Crystal & Space group & System & Theory & Remark & Result & experiment \\
\hline
Br2 Cl3 Li5 & R-3m & (11-20) surface plane, film thickness 3.6 Å & HSE06 & - & electron affinity 1.58 eV & - \\
2H-SiC & P63mc & neutral Si-on-C antisite, under +1.5% of biaxial strain in the (0001) plane, 36-atom cell, C-rich & LDA & doubtful: it includes the strain energy of another functional's geometry & formation energy 3.51 eV & - \\
Au2 Ca1 O4 & I4$_1$/a & - & MACE-MPA-0 (machine-learned potential) & - & volume 13.6 Å³/atom & volume = 12.86 Å³/atom (diffraction) \\
Pb3ZrHfSnO9 & Pm & - & r²SCAN & - & formation energy -2.42 eV/atom & - \\
Al1 As1 In2 P2 & P3m1 & (11-20) surface plane, film thickness 4.2 Å & LDA & - & ionization potential 5.72 eV & - \\
S1 Se1 W1 & R3m & atomically thin sheet, 3 monolayers & PBE+D3(BJ) & - & mean distance to the nearest neighbour 2.454 Å; height between the outermost atoms 15.70 Å; mean spacing of the layers 6.221 Å & - \\
As4 Ga3 In1 & Cm & (010) surface plane, film thickness 6.1 Å & PBEsol & - & electron affinity 4.47 eV & - \\
Mg1 N8 Si4 Zn3 & P1 & - & PBE & - & hole mass (harmonic mean over directions) 1.133 m_e & - \\
Bi4 Br3 Cl1 S4 & Pm & - & PET-MAD-S 1.6+D3(BJ) (machine-learned potential) & - & formation energy -0.82 eV/atom & - \\
LiLaInGa5 & P4/mmm & - & PBE & doubtful: it includes the strain energy of another functional's geometry & energy of mixing from LiLaIn6 and LiLaGa6 in the P4/mmm structure 14.55 meV/atom & - \\
Ag4 Ge1 Pb2 S8 Si1 & C2 & - & LDA & - & density of states within about 0.4 eV of the Fermi level 0.119 states/eV per atom & - \\
MoSeTe & P63mc & - & PET-OMat-S+D3(BJ) (machine-learned potential) & - & shear modulus (Hill average) 36.22 GPa; Young's modulus (Hill average) 89.56 GPa; elastic constant C11 162.2 GPa; elastic constant C12 34.20 GPa; elastic constant C13 17.03 GPa; elastic constant C33 81.53 GPa & - \\
beta-FeB & Pnma & (001) surface, 6.0 Å film & PBE & - & surface energy 2.68 J/m2 & - \\
Ba1 Ga1 Pt1 Zn1 & R3m & Ga$_\text{Pt}^{0}$ center, simulation box of 32 atoms & r²SCAN & doubtful & density of states within about 0.4 eV of the Fermi level 0.508 states/eV per atom & - \\
Ge2 Ni1 Pd1 & P2$_1$/m & - & PBE & doubtful: it includes the strain energy of another functional's geometry & formation energy -0.28 eV/atom & - \\
Ge1 Sn1 & R-3m & (11-20) surface plane, H-terminated 8.5 Å slab & BLYP & - & ionization potential 4.26 eV & - \\
C5 Mo6 & C2/m & (110) surface plane, film thickness 13.2 Å & LDA & doubtful: it includes the strain energy of another functional's geometry & surface energy 2.37 J/m2 & - \\
InGaSe2 & - & sheet & PBEsol & doubtful & ionization potential 5.88 eV & - \\
Ag3 Cd1 & P6$_3$/mmc & V$_\text{Cd}^{0}$ center, simulation box of 24 atoms & r2SCAN+D3(BJ) & doubtful & density of states within about 0.4 eV of the Fermi level 0.296 states/eV per atom & - \\
Ge1 Si1 Sn2 & Pmm2 & Sb$_\text{Ge}$ center, doped with 12.5% antimony & PBEsol & - & density of states within about 0.4 eV of the Fermi level 0.146 states/eV per atom & - \\
FeB-type TiSi & Pnma & (001) surface plane, film thickness 12.3 Å & PET-MAD-S 1.6 (machine-learned potential) & - & surface energy 2.55 J/m2 & - \\
Fe2 Si2 Y1 & I4/mmm & (100) surface plane, film thickness 5.9 Å & PBE & doubtful & work function 4.30 eV & - \\
GaAlSe3 & Cm & (010) surface, 3.8 Å film & PBEsol & - & surface energy 0.34 J/m2 & - \\
C1 Ge3 Si4 & P-43m & - & GFN1-xTB (tight binding) & - & density of states within about 0.4 eV of the Fermi level 0.168 states/eV per atom; highest zone-centre vibration of the computed cell 428.5 cm⁻¹; energy of mixing from SiGe and SiC in the F-43m structure 138.2 meV/atom & - \\
CdZnTe2 & I-42d & (110) surface, 6.7 Å film & HSE06@PBE & - & theoretical smallest direct gap 2.413 eV & - \\
Mo1 Se4 W1 & Pmma & atomically thin sheet, 2 monolayers & PBEsol & - & ionization potential 5.06 eV & - \\
CdI2-type FeBr$_2$ & - & atomically thin sheet, 1 monolayer & r2SCAN+rVV10 & - & density of states within about 0.2 eV of the Fermi level 0.811 states/eV per atom; spin polarisation near the Fermi level -100 %; largest spin moment on one atom 3.577 μB & - \\
Ag1 Al1 & P4/mmm & Ag$_\text{Al}^{0}$ center (next to 12 Al), 24-atom supercell, Ag-rich conditions & PBE & doubtful & formation energy 0.14 eV & - \\
In2Ga3P5 & R3m & Hg substituting for In (site 2 of 2), 25% Hg & PBE+D3(BJ) & doubtful & net spin moment of the cell 0.000 μB; largest spin moment on one atom 0.000 μB & - \\
Al2 In1 N6 Sc3 & C2 & - & SCAN & - & theoretical widest gap near the Fermi level 1.720 eV; theoretical gap between filled and empty levels 1.720 eV & - \\
N1 Ti1 & Immm & - & r²SCAN & - & density of states within about 0.4 eV of the Fermi level 0.401 states/eV per atom & - \\
C11b TaNi$_2$ & - & - & PBE & - & volume 13.3 Å³/atom & volume = 13.23 Å³/atom (diffraction) \\